First-principles data

DFT (PBE) run on Sr2H3I(11-20) slab (space group P-3m1, #164), 10.6 Å film finished: ionization energy = 3.65 eV
HSE06@PBE run on LiOH (space group P4/nmm), sheet, 1 layer finished: ionization energy = 6.57 eV
DFT (PBEsol) run on WSSe, Cr substituting for W (Cr(W)) in a sheet, 8.33% Cr (remark: doubtful) finished: ionization energy = 5.12 eV
r2SCAN meta-GGA run on NbYO4(001) slab (space group P2/c, #13), 5.3 Å film finished: ionization energy = 7.55 eV
PBE+D3(BJ) run on ordered GaTeCl0.5I0.5 (space group P2/m, #10), 2D sheet, 4 layers finished: ionization energy = 5.63 eV
r²SCAN+D3(BJ) run on wurtzite MgSe(11-20) slab (space group P6_3mc, #186), 8.4 Å film finished: ionization energy = 6.60 eV
HSE06@PBE run on CuPt-ordered Al0.5Ga0.5As(11-20) slab, 6.1 Å film finished: ionization energy = 5.56 eV
HSEsol run on Sb2S3 (space group R-3m, #166), 2D sheet, 1 layer finished: ionization energy = 6.18 eV
PBE+D3 run on MgZnTe2 (space group P3m1), (11-20) surface, 8.8 Å film finished: ionization energy = 5.58 eV
DFT (PBEsol) run on In2Ba3O6(101) slab (space group I4/mmm, #139), 4.1 Å film finished: ionization energy = 4.52 eV
DFT (PBE) run on HfPtSi (space group F-43m), (110) surface, 10.8 Å film finished: ionization energy = 4.09 eV
optB88-vdW run on Sc3AlN4 (space group C2/m), (010) surface, 4.6 Å film finished: ionization energy = 3.52 eV
HSEsol run on Zn2MgO3(11-20) slab (space group P3m1, #156), 8.2 Å film finished: ionization energy = 6.73 eV
r²SCAN+D3(BJ) run on ordered SnS0.5Se1.5 (space group Cm, #8), 2D sheet, 1 layer (remark: doubtful) finished: ionization energy = 6.34 eV
HSE06@PBE run on ordered In0.5Ga0.5P0.5As0.5(11-20) slab (space group R3m, #160), 4.1 Å film finished: ionization energy = 5.74 eV
MS2 run on c-BN(110) slab, 5.1 Å film finished: ionization energy = 6.65 eV
DFT (PBEsol) run on ordered Mg0.25Cd0.5Zn0.25O(11-20) slab (space group P3m1, #156), 6.8 Å film finished: ionization energy = 5.64 eV
DFT (PBEsol) run on ordered Ge0.125Si0.875(010) slab (space group Cmm2, #35), 9.5 Å film, hydrogen-capped finished: ionization energy = 4.57 eV
DFT (PBEsol) run on AlN (space group F-43m), (110) surface, 9.3 Å film finished: ionization energy = 5.74 eV; vs observed: AlN (P63mc): ionisation energy = 9.5 eV (air-exposed epitaxial film, unchanged after sputter and anneal, synchrotron ARUPS)
HSE06@PBE run on Zn2SeTe (space group P3m1), (11-20) surface, 6.3 Å film finished: ionization energy = 6.18 eV
HSE06@PBE run on PbBrI (space group R3m), sheet, 3 layers (remark: doubtful) finished: ionization energy = 6.68 eV
DFT (PBEsol) run on LaSi2TaO8 (space group I-4m2), (100) surface, 10.3 Å film finished: ionization energy = 7.00 eV
PBEsol+D3(BJ) run on Sb2Se3 (space group Pnma), sheet, 1 layer finished: ionization energy = 5.29 eV; vs observed: Sb2Se3 (orthorhombic, Pbnm setting, Pnma): ionisation energy = 5.13 eV ((100) face, XPS valence band edge and secondary electron cut-off)
PBE+D3(BJ) run on MoSeTe (space group P-3m1, #164), 2D sheet, 1 layer (remark: doubtful) finished: ionization energy = 4.74 eV